Task: estimate the PBEsol result for spinel CdAl$_{2}$O$_{4}$ (space group Fd$\bar{3}$m) (at 4 GPa).
Answer: calculated band gap 2.84 eV

Task: estimate the r2SCAN result for ε-Bi$_{2}$O$_{3}$ (space group Pccn) (-3.6% biaxial strain in the (001) plane).
Answer: volume 17.0 Å3/atom
Experiment gives unstrained Bi2O3 (Pccn) a volume of 17.62 Å³/atom (293 K, diffraction).

Task: estimate the r²SCAN+D3(BJ) result for GeHF$_{3}$ (space group P6$_{3}$) (at 8 GPa).
Answer: direction-averaged hole mass m$_{h}$ (harmonic mean) 2.188 m_0

Q: What does HISS give for UAgP2 (space group I4/mmm)?
A: The net magnetization is 0.55 Bohr magnetons per atom.

Q: What does PET-OMAD-S+D3(BJ) (machine-learned potential) give for InAl$_{4}$N$_{4}$As (space group I$\bar{4}$)?
A: The G$_{VRH}$ is 71.35 GPa, the E$_{VRH}$ is 185.4 GPa, the C$_{11}$ is 221.7 GPa, the C$_{12}$ is 106.8 GPa, the C$_{13}$ is 126.8 GPa and the C$_{33}$ is 226.7 GPa.

Task: estimate the HSE12s result for LaLi$_{3}$Al$_{2}$ (space group P6/mmm) (remark: doubtful: the cell is unstable against strain in DFT).
Answer: C$_{11}$ 7.69 GPa, C$_{12}$ 93.28 GPa, C$_{13}$ 10.06 GPa, C$_{33}$ 72.29 GPa and C$_{44}$ 28.98 GPa

Task: estimate the r2SCAN result for Sn$_{3}$Bi$_{4}$ (space group P$\bar{4}$3m) (at 2 GPa).
Answer: cell parameter a 6.310 Å, ρ 7.878 g/cm³ and average nearest-neighbor distance 2.910 Å

Q: What does HSE06+D3 give for CS$_{2}$ (space group Cmce) (at 2 GPa)?
A: The calculated band gap is 3.59 eV.

Q: What does HSE06 give for InS (space group Pnnm) (+1.5% uniaxial strain along [100])?
A: The volume is 25.7 Å3/atom.
Measurements on unstrained InS (Pnnm) find a volume of 23.29 Å³/atom (diffraction).

Task: estimate the r2SCAN result for HfTiO4 (space group P4/nmm) (on the lattice of HfZrO4) (remark: doubtful).
Answer: direction-averaged hole mass m$_{h}$ (harmonic mean) 0.627 m_0

Task: estimate the GFN1-xTB (tight binding) result for Pb$_{3}$CdSe$_{4}$ (space group P4/mmm) (P4mm order).
Answer: relative energy E$_{rel}$ (reference: P4/mmm ordering) 0.033 meV atom⁻¹

Task: estimate the PBEsol result for HgSnGePAs (space group Pm) (remark: without LO-TO splitting).
Answer: highest-frequency Γ mode without LO–TO splitting 328 cm-1

Task: estimate the GW (G₀W₀@PBEsol) result for Ba$_{3}$La$_{4}$O$_{9}$ (space group R3).
Answer: calculated band gap 4.30 eV

Task: estimate the PET-OMAD-S (machine-learned potential) result for Cu3Mo13 (space group Amm2) (+2.25% shear strain between [100] and [001]).
Answer: E$_{strained}$ − E$_{unstrained}$ 1.987 meV atom⁻¹ and shearing stress 1.911 GPa

Q: What does HSE06 give for La$_{3}$Ni$_{2}$N$_{6}$ (space group I4/mmm) (on the lattice of La3Ni2O6)?
A: The D(E) averaged from about 0.4 eV below to about 0.4 eV above E$_{F}$ is 0.694 states/eV per atom.

Q: What does SevenNet-0 (machine-learned potential) give for FeNi$_{3}$Cu$_{4}$ (space group I4/mmm) (at 15 GPa)?
A: The volume is 10.6 Å3/atom.